Calculated properties

crystal	space group	system	theory	calculated smallest direct gap [eV]	experimental value
fluorite CdF2	Fm-3m	at 4.5 GPa	GLLB-SC	6.688	CdF2 (Fm-3m) at ambient pressure: smallest direct gap = 8.7 eV
ordered W0.5Mo0.5Se2	P-6m2	-	PBE0@PBE	2.647	W0.5Mo0.5Se2 (alloy, P63/mmc): smallest direct gap = 1.56 eV (optical absorption at room temperature)
SiO2	Pna21	+1.6% uniaxial strain along [001], other dimensions held	HSE06@PBE	7.486	unstrained SiO2 (P42/mnm): optical gap = 8.75 eV (single crystal, 290 K, optical absorption threshold)
In3GaAs4	P3m1	-	hybrid DFT (HSE06)	0.391	In0.75Ga0.25As (alloy, F-43m): band gap = 0.57 eV (12 K, band-to-band photoluminescence peak)
HfTiO4	P-4m2	on the lattice of HfZrO4	GW (G0W0 from PBE)	3.666	-
Mg2Zn4SSe5	P3m1	-0.8% biaxial strain in the (0001) plane	mBJ	2.887	-
ordered Ga0.5Al0.5N	P3m1	at 5 GPa	DFT (PBE)	2.987	-
ordered Sn0.4Ge0.6Te	C2/m	-	PBE+rVV10L	0.169	-
cryolite-type Na3YF6	P21/c	-	hybrid DFT (HSE06)	8.935	-
lead chloride (PbCl2)	P42/mnm	-	GLLB-SC	5.231	PbCl2 (orthorhombic, Pnma): band gap = 4.88 eV (298 K)
ordered In1.5Ga0.5O3	R3	-	BLYP	1.574	-
ordered In0.75Ga0.25Te0.5Se0.5	-	sheet, +2% uniaxial strain in its plane, at right angles to a shortest lattice vector	hybrid DFT (HSE06)	2.029	-
SnGeSe2	Pmc21	-	GW (G0W0 from PBEsol)	1.233	-
Ga2AlSb3	C2221	-	DFT (LDA)	0.304	-
gold indium fluoride (AuInF4)	Cmmm	-	DFT (r2SCAN)	0.302	-
Rb2SrPbBr6	P21/c	-3.6% uniaxial strain along [100]	PBE0@PBE	3.990	-
SrBaTi2O6	P4/mmm	-	DFT (PBE)	1.834	SrBaTi2O6 (alloy, Pm-3m): smallest direct gap = 3.96 eV (film, optical transmittance)
h-BN	P63/mmc	+1% uniaxial strain along [11-20]	rSCAN	4.069	BN (hexagonal (layered), P63/mmc): smallest direct gap = 6.42 eV (film, 300 K, photocurrent excitation spectroscopy)
ordered Na0.5Li0.5Ta0.5Nb0.5O3	R3	-2.4% biaxial strain in the (0001) plane	HSE06@PBE	5.257	-
Al2B3N5	R3m	-	LAK	4.644	-
calcio-olivine (Ca2SiO4)	-	-4.5% biaxial strain in the (001) plane, other dimensions held	HSE06@PBE	6.472	-
yttrium aluminum oxide (YAlO3)	I4/mcm	-	B3LYP+D3(BJ)-ATM	5.716	-
LiPb2O6I	Fm-3m	+3% biaxial strain in the (111) plane	HSE06@PBE	3.849	-
stannite Cu2CdSnTe4	-	at 1.5 GPa	hybrid DFT (HSE06)	0.694	-